Compound; Space group; Case; Functional; Result; measured
N5 Sc4 Y1; R-3m; -; r2SCAN; theoretical min. direct gap 1.193 eV; -
orthorhombic LaLuO3; -; -; PBE; "mass density 8.033 g/cc; average nearest-neighbor distance 2.257 Å; unit-cell edge length a 6.050 Å; unit cell dimension b 8.454 Å; length of lattice vector c 5.850 Å; average distance from the Lu site to its 6 nearest neighbors 2.237 Å"; -
As1 Cu3 S4; P-43m; -; PBE; cell volume per atom 23.7 Å^3/atom; As1 Cu3 S4 (Pmn21): volume 18.37 Å³/atom (diffraction)
HfOs; Pm-3m; -2% biaxial strain in the (111) plane; rev-vdW-DF2; lowest q = 0 optical phonon frequency ν_opt (minus sign if imaginary) 151.9 1/cm; -
Ga5 In1 S6; Cm; on the lattice of InGa5Se6; r2SCAN+D3(BJ); "average nearest-neighbor distance 2.397 Å; average distance from the S site to its 3 nearest neighbors 2.416 Å"; -
B20 CoSi; -; -; PBE; cell volume per atom 10.9 Å^3/atom; -
33R-SiC; -; +0.8% uniaxial strain along [0001]; r2SCAN; electron effective mass 0.47 mₑ; unstrained SiC (phase not stated): electron mass 0.6 m_e
ordered In0.5Al1.5O3; R-3; on the lattice of GaAl3O6; PBEsol; "lowest q = 0 optical phonon frequency ν_opt (minus sign if imaginary) 120.3 1/cm; mean electronic dielectric constant ε∞ 3.416; isotropically averaged refractive index n(λ → ∞) 1.848; birefringence Δn (ne − no) -0.086"; -